Compound, Space group, System, Functional, Result, experiment
wurtzite MgTe, P63mc, +2% biaxial strain in the (0001) plane, PBE, lattice parameter a 4.699 angstrom; c 7.375 angstrom; density ρ 3.577 g/cm^3; mean nearest-neighbour distance 2.827 angstrom; min. Mg–1NN distance 2.827 angstrom; longest center-to-vertex distance in the Mg coordination polyhedron 2.846 angstrom, "unstrained MgTe (wurtzite, P63mc): a = 4.54, c = 7.39 Å (298 K), density = 3.85 g/cm³"
Pb3Fe2WO9, P-3m1, -, PBE+U, lattice parameter a 5.683 angstrom; c 6.975 angstrom, -
TiCr2O6, P42/mnm, -, PBE+U, lattice parameter a 4.548 angstrom; c 8.913 angstrom, -
Sr2ZrTiO6, P4/mmm, P = 4 GPa, PBEsol, lattice parameter a 4.006 angstrom; c 7.944 angstrom; density ρ 5.346 g/cm^3; mean nearest-neighbour distance 2.119 angstrom; min. Ti–1NN distance 1.895 angstrom; longest center-to-vertex distance in the Ti coordination polyhedron 2.003 angstrom, -
Ta3NbCN3, Cm, -, r2SCAN, "lattice parameter a 13.19 angstrom; b-axis length 3.200 angstrom; c 5.523 angstrom; density ρ 10.80 g/cm^3; mean nearest-neighbour distance 2.010 angstrom; ∠(a, c) of the conventional cell 114.6 deg", -
Hf4Ti4Si5, Cmmm, +1.5% biaxial strain in the (001) plane, PBE, lattice parameter a 8.216 angstrom; b-axis length 8.905 angstrom; c 6.654 angstrom; density ρ 7.135 g/cm^3; mean nearest-neighbour distance 2.643 angstrom; min. Hf–1NN distance 2.688 angstrom, -
AuCuSn2, P-3m1, under uniaxial strain of -1.2% in the [0001] direction, PBEsol, lattice parameter a 4.246 angstrom; c 5.170 angstrom; density ρ 10.24 g/cm^3; mean nearest-neighbour distance 2.653 angstrom; min. Sn–1NN distance 2.720 angstrom; longest center-to-vertex distance in the Sn coordination polyhedron 2.826 angstrom, "unstrained AuCuSn2 (P-3m1): a = 4.26, c = 5.269 Å (single crystal, X-ray diffraction)"
Ga2AlP3, I-4m2, "(110) biaxial strain, ε = +1%", PBEsol, lattice parameter a 3.856 angstrom; c 16.49 angstrom; density ρ 3.514 g/cm^3; mean nearest-neighbour distance 2.366 angstrom; min. P–1NN distance 2.364 angstrom; longest center-to-vertex distance in the P coordination polyhedron 2.371 angstrom, -